First-principles data

We ran BEEF-vdW on Bi substituting for Sb in Y2Sc2CSb2 (I4/mmm) (1 in 10) (remark: doubtful: it includes the strain energy of another functional's geometry) and found that its energy of substitution is 0.66 eV.
When ordered In0.2Ga0.8As0.6Sb0.4 (R3m) is calculated with HSE06, the average DOS within approximately ±0.4 eV of the Fermi level is 0.023 states/eV per atom.
When OSc2Zr (Cmmm) is calculated with r2SCAN, the volume per atom is 17.6 Å³/atom.
When a BeS2Zn(100) slab (Pna21) (film 9.3 angstroms in thickness) is calculated with PBEsol, the calculated band gap is 3.20 eV.
We ran r2SCAN on a NiPd2Te2(010) slab (Ibam) (film 11.3 angstroms in thickness) and found that its avg. NN distance rNN is 2.590 angstrom, its separation of the film's two opposite outermost atomic planes is 9.115 angstrom and its minimum interatomic distance is 2.530 angstrom.
When ordered Hf0.5Ti0.5Se2 (C2/m) is calculated with HSE12, the calculated band gap is 0.71 eV.
When an Au atom occupying a Sn lattice site in Cu3Sn (P63/mmc) (16.7% Au doping) is calculated with r2SCAN, the average DOS within approximately ±0.4 eV of the Fermi level is 0.280 states/eV per atom.
We ran r2SCAN on a Pb atom occupying a Zr lattice site (6-fold site) in AlC2Zr3 MAX phase (1 out of 18) and found that its a is 3.349 angstrom, its cell length c is 19.95 angstrom, its avg. dopant–NN distance (6 neighbors) is 2.492 angstrom and its relative variation of the volume per atom is 0.876 %.
When a vanadium atom occupying a Nb lattice site in Z phase (CrNNb) (12.5% V doping) is calculated with HSE06, the average DOS within approximately ±0.4 eV of the Fermi level is 0.296 states/eV per atom.
We ran r2SCAN on a neutral Ge interstitial in stannite Cu2HgGeTe4 (I-42m) (32-atom cell) and found that its calculated HOMO-LUMO energy gap ΔEHL is 0.000 eV.
When a two-dimensional structure of Mo3ReS10Ta is calculated with r2SCAN, the CBM depth below vacuum is 4.84 eV.
We ran r2SCAN on BaInMgSr (F-43m) and found that its average DOS within approximately ±0.2 eV of the Fermi level is 0.775 states/eV per atom and its Fermi velocity averaged over the Fermi surface is 4.100 10⁵ m/s.
When K substituting for La in LaPd4Se2 (P42/mnm) (1 in 4) is calculated with r2SCAN (remark: doubtful), the energy of substitution is 2.64 eV.
In the lab, bulk KN2Ta (Pbca) shows a band gap of 2.5 eV (powder, diffuse reflectance). We ran r2SCAN+rVV10 on a KN2Ta(110) slab (I-42d) (film 6.1 angstroms in thickness) and found that its calculated band gap is 1.03 eV.
When an Au3Mn(0001) slab (P63/mmc) (film 11.7 angstroms in thickness) is calculated with optPBE-vdW (remark: not the ground state), the magnetization M is 1.12 μB per atom.
When a D019 SnTi3(10-11) slab (P63/mmc) (film 6.9 angstroms in thickness) is calculated with r2SCAN, the E_vac − EF is 3.48 eV.
When a neutral V vacancy (6-fold site) in VTaC2 (P3) (36-atom cell, from the pure elements) is calculated with PBEsol, the formation enthalpy is 5.46 eV.
When ScIn2AlN4 (R3m) is calculated with WC, the electron band mass is 0.37 m₀.
When Hg substituting for In (next to 2 Sb and 2 Te) in AgIn3Sb2Te2 (P-4m2) (1 in 12) is calculated with LDA (remark: doubtful: it includes the strain energy of another functional's geometry), the energy of substitution is 0.53 eV.
We ran r2SCAN on the (110) surface of RhAu4 (I4/m) (13.5 Å film) and found that its specific surface energy is 1.30 J/m^2.
We ran r2SCAN on a neutral Ca interstitial in CaLa5Au6 (C2/m) (24-atom cell, from the pure elements) and found that its formation enthalpy is 1.93 eV.
We ran HISS on the (110) surface of La6CN2 (P-1) (12.4 Å film) (remark: doubtful: the cells may differ in a second way, such as a distortion that only some of them made, so their differences needn't come from the stated change) and found that its average DOS within approximately ±0.2 eV of the Fermi level is 0.892 states/eV per atom.
We ran r2SCAN+rVV10 on a Ni7Ta6(10-11) slab (R-3m) (film 12.3 angstroms in thickness) and found that its calculated band gap is 0.00 eV.
We ran PBEsol on NiAs-type AlAs (P63/mmc) and found that its a is 3.745 angstrom and its cell length c is 5.926 angstrom.